Calculations on Zn migration by the interstitial mechanism in Si2N2O (orthorhombic, charge 0) with RPA+ on HSE06's orbitals (remark: this method missed its lab check) yield an activation energy for migration along [0 0 1] of 0.48 eV.

Calculations on the cubic MnInCr4S8 (100) surface [F-43m, cubic] (Cr2S2-terminated, with 2 S beneath) with r²SCAN yield an electron work function of 5.70 eV.

Calculations on the monoclinic SrCa(O2)2 (100) surface [C2, monoclinic] (terminated by half a layer of O, with O beneath, from the bulk band edges) with r²SCAN yield an ionisation energy of 5.87 eV.

Calculations on chlorine incorporated on the oxygen sublattice (Cl_O) in scheelite LuNbO4 with r2SCAN with HSE06 band edges yield a zero-phonon line energy E_ZPL for capture of a hole by the defect with charge 0 of 3.86 eV, a Franck–Condon shift for hole capture at charge 0 of 0.82 eV, a mean energy of the phonons coupled to hole capture by a centre of charge 0 of 72 meV, a lower limit of the Huang-Rhys parameter for hole capture at q = 0 of 11.4, a crossing-point barrier for nonradiative multiphonon hole capture by the center in charge state 0 of 2.80 eV and a peak emission energy Eem for hole capture at charge 0 (if radiative) of 3.03 eV.

With r2SCAN with HSE06 band edges, we obtain for a selenium vacancy (V_Se) in orthorhombic Sc2Se3 [Fddd, orthorhombic] (site 16e at 0.37 0.12 0.12, in the growth that favours it most) (remark: further charges may be stable) an energy of formation for net charge +2 with the electron chemical potential at the VBM of -0.56 eV, an energy of formation for net charge +1 with the electron chemical potential at the VBM of 0.83 eV and an energy of formation for net charge 0 with the electron chemical potential at the VBM of 2.27 eV.

As measured, La2NiO4 (I4/mmm) has a volume of 13.52 Å³/atom (diffraction). Calculations on tetragonal La2NiO4 [I4/mmm, tetragonal] with r2SCAN+U yield a cell volume per atom of 13.5 Å3/atom.

With r2SCAN with HSE06 band edges, we obtain for interstitial O in MgSeO4 [Pnma] a spectral width of the emission at T = 300 K (h⁺ capture, initial q = -2) of 0.70 eV.

With r2SCAN+rVV10, we obtain for orthorhombic RbH2I [Pmmn, orthorhombic] a cell volume per atom of 26.9 Å3/atom.

With r²SCAN, we obtain for the complex formed by fluorine incorporated on the oxygen sublattice and silver incorporated on the zinc sublattice (F_O–Ag_Zn) in wurtzite ZnO an energy of the lowest-lying structure found with net charge 0 and pair distance 3.23 Å, referenced to the closest pair of 0.54 eV, an energy of the lowest-lying structure found with net charge 0 and pair distance 3.79 Å, referenced to the closest pair of 0.54 eV and an energy of the lowest-lying structure found with net charge 0 and pair distance 4.57 Å, referenced to the closest pair of 0.49 eV.

Calculations on Ag on In's site in delafossite AgInO2 [R-3m] with DD-RSH-CAM yield an E(0/+1) - E_VBM of 0.10 eV, a donor ionization energy (0/+1) of 2.26 eV, an acceptor ionization energy (-1/0) of 1.51 eV and an E_CBM - E(-1/0) of 0.85 eV.

With HSE06, we obtain for the (110) surface of SrLaO2(O2) [Cm] (ending in O over O and La, from the bulk band edges) an EA of 5.54 eV.

Calculations on praseodymium incorporated on the magnesium sublattice (Pr_Mg) in tetragonal MgBeSn2P4 [I-4, tetragonal] with r2SCAN with HSE06 band edges yield a zero-phonon line energy E_ZPL for capture of a hole by the defect with charge -1 of 1.45 eV, a Franck–Condon shift for hole capture at charge -1 of 0.69 eV, a mean energy of the phonons coupled to hole capture by a centre of charge -1 of 14 meV, a lower limit of the Huang-Rhys parameter for hole capture at q = -1 of 49.1, a crossing-point barrier for nonradiative multiphonon hole capture by the center in charge state -1 of 0.21 eV and a peak emission energy Eem for hole capture at charge -1 (if radiative) of 0.76 eV.

With r2SCAN with HSE06 band edges, we obtain for Cr on Ga's site in CaGa2O4 [P21/c] (site 4e at 0.24 0.06 0.37) an acceptor ionization energy (-1/0) of 4.67 eV and an E_CBM - E(-1/0) of 0.21 eV.

With r²SCAN, we obtain for the orthorhombic Ti3ZnO (001) surface [Cmcm, orthorhombic] (TiZn-terminated, with Ti beneath and, on the other side, Ti-terminated, with O beneath) an average surface energy of 2.03 J m⁻² and a mean tensile surface stress τ (in-plane average) of 3.0 N/m.

Calculations on the orthorhombic CaRhSn2 (100) surface [Cmcm, orthorhombic] (CaRhSn2-terminated, with CaRhSn2 beneath) with r²SCAN yield a surface energy γ of 1.04 J m⁻².

Calculations on the cubic Mg3CdSe4 (210) surface [P-43m, cubic] (terminated by half a layer of MgCd, with 2 Se beneath) with r2SCAN+rVV10 yield an outward relaxation of surface Cd atoms relative to the slab center of -0.58 Å and an outward relaxation of surface Mg atoms relative to the slab center of -1.35 Å.